{"formula": "KSbP2S6", "sg": "P2_1", "xc": "HSE", "calculated E_gap [eV]": 3.17, "experiment": "band gap = 2.9 eV (powder, 295 K, UV-vis diffuse reflectance)"}